AlP (space group P4$_{2}$/mnm); GW (G₀W₀@r2SCAN); calculated band gap E$_{g}$: 2.81 eV; vs experiment: AlP (F-43m): band gap = 2.45 eV (300 K, indirect)
Au$_{2}$SiS$_{3}$ (space group Cmc2$_{1}$), lattice parameters set to Ag$_{2}$SiS$_{3}$ values; HSE06; calculated band gap E$_{g}$: 2.20 eV
InGaZnO4 (space group R3m), at 4 GPa; HSE06; calculated band gap E$_{g}$: 3.06 eV; vs experiment: InGaZnO4 (phase not stated) at ambient pressure: band gap = 3.4 eV
CuTaO3 (space group C2/m); r2SCAN+D3(BJ); calculated band gap E$_{g}$: 1.81 eV; vs experiment: CuTaO3 (R-3c): band gap = 2.23 eV (powder, diffuse reflectance)
K$_{2}$NiF$_{6}$ (space group Fm$\bar{3}$m); PBEsol; calculated band gap E$_{g}$: 1.58 eV
InGaAl3N5 (space group R3m); mBJ; calculated band gap E$_{g}$: 2.12 eV
BaGa$_{4}$Al$_{3}$ (space group P4/mmm); PBEsol; calculated band gap E$_{g}$: 0.00 eV
Pb$_{4}$MgS$_{3}$Se$_{2}$ (space group I4mm); r2SCAN; calculated band gap E$_{g}$: 1.02 eV